Computed values

zinc polonide in F4̄3m by r2SCAN meta-GGA => E_form -0.3 eV atom⁻¹
CaCu3O4 in Pm-3n by DFT (PBE) => E_form -1.2 eV atom⁻¹
TiNbB4 in P6/mmm by r2SCAN meta-GGA => E_form -1.0 eV atom⁻¹
Hg₃SnF₆ in C2/m by r2SCAN meta-GGA => E_form -1.9 eV atom⁻¹
Heusler LiNi₂Ge by r2SCAN meta-GGA => E_form -0.3 eV atom⁻¹
HoTh2As3 in I4/mmm by r2SCAN meta-GGA => E_form -1.7 eV atom⁻¹
Tl₄ICl₃ in Pm by r2SCAN+rVV10 => E_form -1.1 eV atom⁻¹
NaSbO2(OH)2 in Pnc2 by r2SCAN+rVV10 => E_form -1.5 eV atom⁻¹
Nb₂NiBe₃ in P6₃/mmc by r2SCAN meta-GGA => E_form -0.3 eV atom⁻¹
MnNi₄Be₂Bi in P4/nmm by r2SCAN+rVV10 => E_form -0.3 eV atom⁻¹
iridium disulfide in Fd3̄m by r2SCAN meta-GGA => E_form -0.3 eV atom⁻¹; vs experiment: IrS2 (Pnma): formation enthalpy = -140 kJ/mol, or -0.48 eV/atom (298 K, thermochemical tables)
SnSb₂ in P3̄m1 by r2SCAN meta-GGA => E_form 0.1 eV atom⁻¹